DFT results

Al3Pt2 (P-3m1) | PBEsol | ρ(300 K) 6.2 micro-ohm cm
zinc-blende aluminum phosphide (F-43m) | LDA | CBM effective mass 0.31 m0
rock-salt strontium selenide (Fm-3m) | GW (G₀W₀@PBE) | computed band gap Eg 3.46 eV [experimental value: optical gap 3.73 eV (NaCl type, 300 K, absorption edge)]
Bi2O6Sr (P-31m) | PBEsol | computed minimum direct band gap 1.546 eV
hcp Re (P63/mmc), +2.4% biaxial strain in the (0001) plane, other dimensions held | EAM (force field) | energy relative to the unstrained structure 46.65 meV/atom | average of the two in-plane principal stresses (tension taken as positive) 20.35 GPa
boron suboxide (R-3m) | PET-OMAD-S (machine-learned potential) | average κL at 300 K 190.2 W/mK | κL perpendicular to c at 300 K 200.7 W/mK | lattice thermal conductivity κL along c at 300 K 169.2 W/mK | direction-averaged lattice contribution to the thermal conductivity at 300 K with every element isotopically pure 219.9 W/mK
B2 AgMg (Pm-3m), +2.4% equibiaxial strain in (110) | optB88-vdW | atomic volume 18.9 Å³ per atom [experimental value: unstrained AgMg (Pm-3m): volume 17.64 Å³/atom (diffraction)]
beta-silicon carbide, uniaxially strained by -2.4% along [110] | PBE0 | computed minimum direct band gap 6.450 eV [experimental value: unstrained SiC (3C, F-43m): smallest direct gap 6.0 eV (298 K)]
cadmium thiogallate (CdGa2S4), under 3 GPa pressure | LDA | hole effective mass (harmonic mean over directions) 0.378 m0 [experimental value: CdGa2S4 (I-4) at ambient pressure: hole mass 0.59 m_e (single crystal, 10 K, analysis of measured exciton spectra)]
Al2CuNi (P4/mmm) | PBEsol | lowest zone-center optical phonon frequency (negative if imaginary) 152.1 cm-1 | phonon contribution to the basal-plane electrical resistivity at 300 K 5.779 micro-ohm cm | phonon-induced electrical resistivity in the c direction at 300 K 6.391 micro-ohm cm | total EPC strength λ 0.236 | conduction-electron mean free path at 300 K 22.09 nm
hcp hafnium, under 1.5 GPa pressure | PBEsol | bulk elastic modulus 120 GPa [experimental value: Hf (hcp, P63/mmc) at ambient pressure: bulk modulus 109 GPa (polycrystal, 298 K)]
AlP2 (P6/mmm) | PBEsol | ρ0λ within the basal plane 4.697 10⁻¹⁶ Ω m² | ρλ along the c-axis 6.436 10⁻¹⁶ Ω m²
zinc-blende ZnS, uniaxially strained by -1.5% along [001] | LDA | hole effective mass (harmonic mean over directions) 0.390 m0 | energy relative to the unstrained structure 0.876 meV/atom | σ (uniaxial, tension positive) -0.914 GPa [experimental value: unstrained ZnS (zincblende, F-43m): hole mass 0.59 m_e (300 K)]
potassium sulfide (Fm-3m) | HSE06@PBE | computed band gap Eg 3.29 eV
rutile tin dioxide, -2% equibiaxial strain in (001) | HSE06+D3(BJ) | computed minimum direct band gap 2.969 eV [experimental value: unstrained SnO2 (rutile, P42/mnm): band gap 3.62 eV (298 K)]
Heusler GeLiPd2, uniaxially strained by -3% along [001] | LDA | electronic density of states near the Fermi level (within about 0.2 eV) 0.467 states/eV per atom | average electron speed at the Fermi level 6.682 10⁵ m/s
fluorite-type PtSn2, uniaxially strained by -1.5% along [111] | MACE-MPA-0 (machine-learned potential) | energy relative to the unstrained structure 0.771 meV/atom | σ (uniaxial, tension positive) -0.687 GPa
A15 GaNb3 (Pm-3n), in the Nb3Sb lattice | PBE | electronic density of states near the Fermi level (within about 0.2 eV) 1.668 states/eV per atom
B1 rubidium chloride | r²SCAN | hole effective mass (harmonic mean over directions) 1.802 m0
NaAlSi (P4/nmm), +2% biaxial strain in the (001) plane | PBEsol | electronic density of states near the Fermi level (within about 0.2 eV) 0.141 states/eV per atom | unscreened plasma energy averaged over polarisation directions 2.184 eV | intraband plasma frequency ωp (E ∥ ab) 2.657 eV | unscreened plasma frequency along c 0.434 eV | direction-averaged ρλ 50.46 10⁻¹⁶ Ω m² | ρ0λ within the basal plane 34.34 10⁻¹⁶ Ω m²
Cd2STe (P-4m2) | rev-vdW-DF2 | hole effective mass (harmonic mean over directions) 0.132 m0
HILi2 (P4/mmm) | PBEsol (remark: doubtful: the cell and its end members may not have kept one structure) | ΔE_mix vs. Fm-3m LiH and Fm-3m LiI 297.9 meV/atom
boron nitride (F-43m), +1% equibiaxial strain in (111) | PBEsol | length of lattice vector a 3.630 Å | mass density 3.448 g/cc | average nearest-neighbor distance ⟨dNN⟩ 1.561 Å | smallest first-neighbour distance of boron 1.561 Å | largest B–ligand distance in the first coordination shell 1.575 Å | perpendicular strain ε⊥ along the (111) normal -0.162 % [experimental value: unstrained BN (cubic, F-43m): a = 3.62 Å; unstrained BN (zincblende, F-43m): density 3.45 g/cm³ (experimental, not X-ray)]
AlN2Sc (P4/mmm), uniaxially strained by -1.5% along [110] | LDA | CBM effective mass 0.19 m0